DFT results

AlSr2AsO6 (Fm-3m) by HSE06 -> computed direct gap Eg,dir 3.293 eV
barium silver phosphide (Ba2AgP) (R-3m) by HSE06 -> formation enthalpy -0.75 eV atom⁻¹
CaCd4Se4Te (Cm) by SevenNet-l3i5 (machine-learned potential) -> formation enthalpy -0.74 eV atom⁻¹
Sn2ZrS2Se4 (P3m1) by r²SCAN+rVV10 -> mean atomic volume 24.9 Å^3/atom
La-Au-Zn-Ag compound La4Au2Zn3Ag3 (Fmm2) by HSE06 -> mean atomic volume 24.1 Å^3/atom
Cd6S4TeSe (Cm) by PET-OMAD-S (machine-learned potential) -> mean atomic volume 26.7 Å^3/atom
potassium calcium bismuth arsenide (K2Ca2BiAs) (P4mm), biaxially strained by +1.5% in the (001) plane, cell otherwise fixed by HSE06 -> computed bandgap 1.56 eV
Sc3GaO (P63/mmc) by AM05 -> mean atomic volume 16.2 Å^3/atom
GePb2Si2C4Sn (P1) by HSE06 -> mean atomic volume 16.0 Å^3/atom
Ta-Nb-Ag-Ni compound TaNbAgNi (P4mm) by LDA -> near-Fermi-level density of states (DOS, window half-width ≈ 0.2 eV) 0.809 states/eV per atom, ⟨vF⟩ 2.750 10⁵ m/s
NiCuSn4 (P4/mmm) by LDA (VWN) -> near-Fermi-level density of states (DOS, window half-width ≈ 0.4 eV) 0.426 states/eV per atom
Ru-Cu-Al compound Ru4CuAl5 (P-6m2) by PBEsol -> intrinsic resistivity at 300 K 11.0 micro-ohm cm
CaSnSe3 (Pnma) by HSE06 -> computed bandgap 0.85 eV
Mg2SiO4 (P-3m1), +1.2% uniaxial strain along [11-20] by vdW-DF2 -> mean atomic volume 11.0 Å^3/atom [measured: unstrained Mg2SiO4 (Pnma): volume 10.37 Å³/atom (295 K, diffraction)]
SrCaSn2O6 (Pmc21), on the lattice of SrCaPb2O6 by r2SCAN -> nearest-neighbor distance averaged over all atoms 2.200 angstrom, avg. NN distance at the Sn site (6 neighbors) 2.130 angstrom
Sn3In3SrBa2H3 (R3) by PBEsol -> formation enthalpy -0.49 eV atom⁻¹
strontium aluminum oxide (Sr3AlO) (Pm-3m) by PBEsol -> mean atomic volume 26.7 Å^3/atom
Mg-Y-Sn compound MgYSn2 (P4/mmm), +1.5% shear, axes [001] and [110] by PET-OMat-S (machine-learned potential) -> lowest zone-centre optic mode frequency (negative when imaginary) 81.16 cm⁻¹
Nb-Pt-Zn compound NbPt2Zn3 (P4/mmm) by HSE12s -> mean atomic volume 14.9 Å^3/atom
Si3C2 (Cm), +1.6% biaxial strain in the (001) plane by r2SCAN (remark: without LO-TO splitting) -> ω_max(Γ) 922 cm⁻¹
ordered K0.5Rb0.5IBr0.5Cl0.5 (P1) by LDA (remark: doubtful: it includes the strain energy of another functional's geometry) -> formation energy referenced to the Cm phases of Rb2I2BrCl and K2I2BrCl 3.402 meV atom⁻¹
manganese germanide (Mn3Ge) (I4/mmm), biaxially strained by +1% in the (100) plane, cell otherwise fixed by PBEsol (remark: not the ground state) -> net spin moment 1.18 μ_B/atom [measured: unstrained Mn3Ge (D0_22, I4/mmm): saturation moment per atom 0.23 μB (298 K, composition Mn3.4Ge)]
ordered BeSn0.5Ge0.5PAs (C2) by optPBE-vdW -> hole eff. mass (directional harmonic avg.) 0.189 mₑ, frequency of the highest optical mode at Γ in the computed cell 547.8 cm⁻¹, formation energy referenced to the I212121 phases of BeSnPAs and BeGePAs 10.56 meV atom⁻¹
Sc2Ru3Sn (Cmmm) by HSE06 -> bulk modulus B 177 GPa
zinc-blende HgS by SCAN+rVV10 -> formation enthalpy -0.19 eV atom⁻¹ [measured: formation enthalpy -46.7 kJ/mol, or -0.242 eV/atom (298.15 K, critically selected value)]
2H-WTe2 (P63/mmc), +0.8% biaxial strain in the (0001) plane by rVV10 -> lowest zone-centre optic mode frequency (negative when imaginary) 20.93 cm⁻¹
Mg2ScTaO6 (R3), +0.75% biaxial strain in the (0001) plane by r2SCAN -> lowest zone-centre optic mode frequency (negative when imaginary) 195.1 cm⁻¹, ε∞ (isotropic average) 4.008, n_avg (long-wavelength limit, mean over directions) 2.002, Δn (ne − no) -0.039
Ag3As11 (Cm), +2% biaxial strain in the (001) plane, other dimensions held by AM05 -> computed direct gap Eg,dir 0.687 eV
Re2As3P5 (P1) by r2SCAN -> lowest zone-centre optic mode frequency (negative when imaginary) 115.2 cm⁻¹
ScGa2 (Cmcm) by PBEsol -> lowest zone-centre optic mode frequency (negative when imaginary) 58.32 cm⁻¹
Ru2GeZn (P4/mmm) by SCAN+rVV10 -> near-Fermi-level density of states (DOS, window half-width ≈ 0.2 eV) 0.947 states/eV per atom, ⟨vF⟩ 3.865 10⁵ m/s
ordered AuGa0.25Al0.75 (P4/mmm) by r2SCAN -> near-Fermi-level density of states (DOS, window half-width ≈ 0.2 eV) 0.323 states/eV per atom